DFT results

| formula | symmetry | case | theory | calculated band gap [eV] | observed |
|---|---|---|---|---|---|
| ordered Ti3Al0.5In0.5N | P4/mmm | at the lattice parameters of Ti6TlInN2 | HSE06 | 0.00 | - |
| HgSnPb3S5 | R3m | - | LDA | 0.25 | - |
| Al4Zr5 | P6_3/mcm | - | HSE06 | 0.00 | - |
| CoCu5Pd3 | Imm2 | at 10 GPa | PBEsol+DMFT | 0.00 | - |
| Ni4Pd3Co | I4/mmm | - | HISS | 0.00 | - |
| C8H21NO4S | P-1 | - | HSE06+D3(BJ) | 7.65 | - |
| Al6Zn6ScY2 | Fmmm | uniaxially strained by +2.4% along [001], zero transverse strain | PBEsol | 0.00 | - |
| In2CaSiO6 | Cc | under 8 GPa | HSE12 | 4.42 | - |
| TaCs2Br6 | Fm-3m | - | HSE06 | 0.00 | - |
| Mg2CdZn2Se5 | I-4m2 | +3.6% uniaxial strain along [100], other dimensions held | HSE06 | 2.34 | - |
| ordered Ba0.75Sr0.25NiO2 | Imm2 | - | HSE06 | 2.94 | - |
| AlIn5P6 | Pm | ε_biax = +1.5% in the (010) plane | HSE06 | 1.50 | - |
| HfZrNi2Au2Al2 | P3m1 | - | LDA | 0.00 | - |
| CdLi2Te2 | P2_1/m | under 0.5 GPa | r2SCAN | 0.86 | - |
| Al2CuNi3 | P3m1 | +2.4% biaxial strain in (11-20), no Poisson relaxation | HSE06 | 0.00 | - |
| ordered Mg0.2Zn0.8O | Immm | ε_biax = +2% in the (001) plane | HSE06 | 2.91 | Mg0.2Zn0.8O (wurtzite, P63mc): band gap = 3.58 eV (film, 300 K, UV-Vis transmittance and reflectance) |
| Hf6Ta | I4/mmm | - | HISS | 0.00 | - |
| AlB3N2P2 | - | two-dimensional (2D) nanosheet | GFN1-xTB (tight binding) | 1.37 | - |
| ZrCu3S4 | P-43m | - | rev-vdW-DF2 | 0.00 | - |
| ordered CdSe0.5Te0.5 | Pmn2_1 | - | LDA | 0.31 | - |
| Al2PtEu | Cmcm | - | HSE06 | 0.00 | - |
| InGa2Al3As6 | P3m1 | - | WC | 0.52 | - |
| Cd3ZnSeTe3 | P3m1 | - | TASK | 1.68 | - |
| ordered Mg0.2Zn0.8Se0.4Te0.6 | R3m | - | vdW-DF-C09 | 0.76 | - |